First-principles data

1. GaAlP2O8 in C2: r2SCAN volume 14.2 Å³/atom
2. RhGe in Pnma: PBEsol volume 14.8 Å³/atom; vs expt.: volume = 15.01 Å³/atom (diffraction)
3. lacroixite (NaAlPO4F): r2SCAN volume 10.2 Å³/atom; vs expt.: volume = 10.22 Å³/atom (diffraction)
4. HgAg2GeSe3S in Cm: r2SCAN+rVV10 volume 24.9 Å³/atom
5. CaFeSi2O6 in C2/c: r2SCAN+U volume 11.3 Å³/atom; vs expt.: volume = 11.35 Å³/atom (diffraction)
6. SnCaBa in Pnma: HSE06 volume 38.3 Å³/atom
7. La5Ge6 in Cmmm: r2SCAN volume 26.2 Å³/atom
8. MgKAs in P4/nmm: r2SCAN volume 26.8 Å³/atom
9. CaLiBr3 in P21/m: r2SCAN+rVV10 volume 28.9 Å³/atom
10. Bi2AlTi4 in I4/mcm: r2SCAN volume 20.4 Å³/atom
11. Cu2Sr3O5 in Immm, without spin polarization: r2SCAN volume 13.9 Å³/atom
12. LaBi2O4Cl in P4/mmm: r2SCAN volume 17.9 Å³/atom
13. ZnAgLaAs2 in P21/m: r2SCAN volume 22.7 Å³/atom
14. (NH4)2Ni(H2P2O7)2·2H2O in P-1: r2SCAN+U+rVV10 volume 9.0 Å³/atom; vs expt.: volume = 9.62 Å³/atom (301 K, diffraction)
15. AlCdAsS in R3m: r2SCAN+rVV10 volume 23.6 Å³/atom
16. SnTiSb in Fddd: r2SCAN volume 21.8 Å³/atom; vs expt.: volume = 21.56 Å³/atom (diffraction)
17. Ca2MgSi2O7 in P-421m: r2SCAN volume 12.7 Å³/atom; vs expt.: volume = 12.93 Å³/atom (diffraction)
18. Pt2Li2H5 in Imma: r2SCAN volume 8.8 Å³/atom
19. wurtzite GaAs in P63mc: r2SCAN volume 22.8 Å³/atom; vs expt.: GaAs (F-43m): volume = 22.59 Å³/atom (diffraction)
20. Mo3Ti3B4 in Amm2: r2SCAN volume 11.4 Å³/atom
21. Sn2O3 in R-3: HSE06 volume 18.8 Å³/atom
22. LiMgPO4 in Pnma: r2SCAN volume 10.0 Å³/atom; vs expt.: volume = 10.05 Å³/atom (diffraction)
23. HgAsP in I212121: r2SCAN volume 24.2 Å³/atom
24. Mg11Ni4Cd9 in Cmmm: r2SCAN volume 18.6 Å³/atom
25. ZnCaF4 in I41/a: r2SCAN+rVV10 volume 12.4 Å³/atom; vs expt.: volume = 13.00 Å³/atom (diffraction)
26. LuV2O6 in C2/m: HSE06 volume 11.9 Å³/atom
27. LaAg2Bi2 in Cmcm: r2SCAN+rVV10 volume 25.8 Å³/atom
28. Sn3Hf5 in P63/mcm: r2SCAN volume 21.8 Å³/atom; vs expt.: volume = 22.19 Å³/atom (diffraction)
29. Sc2AsSe in P63/mmc: r2SCAN+rVV10 volume 20.5 Å³/atom
30. Mg5SrP4 in P-3m1: r2SCAN+rVV10 volume 21.1 Å³/atom
31. Sc2TeSe in R3m: r2SCAN volume 22.7 Å³/atom
32. PdAsS in P213: r2SCAN volume 17.9 Å³/atom; vs expt.: volume = 17.56 Å³/atom (diffraction)